DFT results

Q: What does HSE06 give for triclinic Cd6TeSe5 (P1, #1) (remark: doubtful)?
A: The computed band-gap energy is 0.77 eV.

Task: estimate the MACE-MPA-0 (machine-learned potential) result for tetragonal Bi2RuScO6 (P4/mmm, #123).
Answer: isotropic shear modulus μ (Hill approximation) 55.24 GPa, Hill Young's modulus EH 148.7 GPa, elastic tensor component C11 238.3 GPa, elastic tensor component C12 125.9 GPa, elastic tensor component C13 113.3 GPa and elastic tensor component C33 262.8 GPa

Task: estimate the PBEsol result for cubic BaSrHgSn (F-43m, #216).
Answer: isotropic shear modulus μ (Hill approximation) 20.69 GPa, Hill Young's modulus EH 51.13 GPa, elastic tensor component C11 55.45 GPa, elastic tensor component C12 20.62 GPa, elastic tensor component C44 23.22 GPa and Poisson's ratio νH in the Hill approximation 0.236

Q: What does HSE06 give for monoclinic ordered In0.6Al0.4P0.2Sb0.8 (C2, #5) (+1.5% equibiaxial strain in (001))?
A: The computed lowest direct bandgap is 0.944 eV, the directionally averaged hole effective mass (harmonic mean) is 0.130 m0, the strain energy is 3.995 meV atom⁻¹ and the average in-plane stress (tensile positive) is 1.387 GPa.

Task: estimate the PBEsol result for tetragonal Zr3VCN3 (P4/mmm, #123) (remark: not the ground state).
Answer: magnetization M 0.14 μB/atom

Q: What does PBEsol give for cubic SnZn3 (Pm-3m, #221)?
A: The crystal density is 7.501 g cm⁻³, the mean nearest-neighbor separation is 2.910 Å, the unit-cell parameter a is 4.115 Å and the ⟨dNN⟩ (Zn site, 12-fold coordination) is 2.910 Å.

Q: What does HSE06 give for In6N4PAs (P3m1) (remark: doubtful: it includes the strain energy of another functional's geometry)?
A: The ΔHf is 0.09 eV/atom.

Q: What does MACE-MPA-0 (machine-learned potential) give for rhombohedral Pt2AgIn4 (R-3m, #166) (remark: without LO-TO splitting)?
A: The top zone-centre optical mode is 154 cm⁻¹.

Task: estimate the r2SCAN+rVV10 result for MoPtSe2Te2 (Cm).
Answer: density of states within about 0.2 eV of the Fermi energy 0.558 states/eV per atom

Q: What does PBEsol+DMFT give for Lu2MnIr4As3 (P-4m2) (on the lattice of La2MnIr4As3)?
A: The largest lasting magnetic moment of any d shell in the paramagnetic regime is 3.056 μ_B and the maximum equal-time d-shell moment is 3.328 μ_B.

Q: What does AM05 give for tetragonal SrMgAg5 (I-4m2, #119) (+1% biaxial (001) strain at constant perpendicular cell length)?
A: The density of states within about 0.2 eV of the Fermi energy is 0.389 states/eV per atom.

Q: What does mBEEF give for cubic MoAu3Te4 (P-43m, #215)?
A: The density of states within about 0.2 eV of the Fermi energy is 0.315 states/eV per atom, the degree of spin polarisation around EF is 100 % and the largest single-site spin moment (m_max) is 1.019 μ_B.

Q: What does PBEsol give for monoclinic Sr2NiPdS4 (C2/m, #12) (at the lattice parameters of Sr2NiPdSe4) (remark: doubtful: the gap is so narrow that the bands may be inverted)?
A: The CBM effective mass is 0.78 m0.

Q: What does PBEsol+SOC give for hexagonal Ba2AgNiSb2 (P-6m2, #187)?
A: The magnetization M is 0.04 μB/atom.

Q: What does PET-OMat-S (machine-learned potential) give for rhombohedral V3Mo2 (R-3m, #166)?
A: The ΔHf is -0.11 eV/atom.

Q: What does LDA give for monoclinic ScAsRu2O6 (C2/m, #12)?
A: The density of states within about 0.2 eV of the Fermi energy is 0.626 states/eV per atom.

Q: What does HSE06 give for SrNiO3 (P63mc) (-1.5% biaxial strain in the (11-20) plane)?
A: The computed band-gap energy is 3.05 eV.

Q: What does PBEsol give for monoclinic LaAlTeSe (Pm, #6)?
A: The ΔHf is -1.20 eV/atom.

Task: estimate the LAK result for orthorhombic Ta3Nb2Pt (Cmmm, #65).
Answer: computed band-gap energy 0.00 eV

Task: estimate the r2SCAN result for hexagonal Ti4AlC2O (P-6m2, #187).
Answer: volume per atom 11.9 Å3/atom

Task: estimate the r2SCAN result for trigonal CaVAsO6 (P312, #149).
Answer: computed band-gap energy 1.89 eV

Task: estimate the HSE06 result for rhombohedral WPtNi2Al4 (R3m, #160).
Answer: volume per atom 13.3 Å3/atom

Q: What does r2SCAN+rVV10 give for triclinic ordered Sn1.5Ge1.5Cl8 (P1, #1) (uniaxially strained by +1.5% along [100])?
A: The directionally averaged hole effective mass (harmonic mean) is 1.229 m0, the strain energy is 0.519 meV atom⁻¹ and the uniaxial tensile stress (negative in compression) is 0.425 GPa.

Q: What does r2SCAN give for Au2Mn (I4/mmm)?
A: The density of states within about 0.2 eV of the Fermi energy is 0.321 states/eV per atom, the avg. Fermi velocity vF is 8.683 10⁵ m/s, the degree of spin polarisation around EF is -13.04 % and the largest single-site spin moment (m_max) is 4.223 μ_B.
Measurements on it find an ordered moment of 3.6 μB (powder, for Mn, 0 K, neutron diffraction).

Q: What does HSEsol give for tetragonal CaMnSb2 (P4/nmm, #129)?
A: The magnetization M is 0.00 μB/atom.

Task: estimate the HSE06 result for SnPb2Si13 (P-42m) (+2.4% biaxial strain in the (001) plane).
Answer: computed band-gap energy 0.45 eV

Task: estimate the r2SCAN+SOC result for MgZr2Pt4Zn (R3m) (R3m order with 25% unlike pairs) (remark: doubtful: it includes the strain energy of another functional's geometry).
Answer: ΔHf -0.87 eV/atom

Task: estimate the HISS result for tetragonal Ca7As3O2 (I4/mmm, #139).
Answer: computed band-gap energy 0.00 eV

Task: estimate the r2SCAN result for orthorhombic Sc2Ni2Zn (Immm, #71) (-0.75% equibiaxial strain in (010)).
Answer: longest Zn bond length in the first coordination shell 2.470 Å and strain component in the direction normal to (010) 0.649 %

Task: estimate the RS-DDH result for triclinic ZnGa2S2TeSe (P1, #1) (uniaxially strained by -0.8% along [001]).
Answer: computed band-gap energy 2.40 eV

Task: estimate the WC result for orthorhombic ordered Fe7Al0.5Ga0.5 (Cmmm, #65).
Answer: computed band-gap energy 0.00 eV

Task: estimate the PBEsol result for orthorhombic Ta3W3Mo2 (Immm, #71) (remark: without LO-TO splitting).
Answer: top zone-centre optical mode 242 cm⁻¹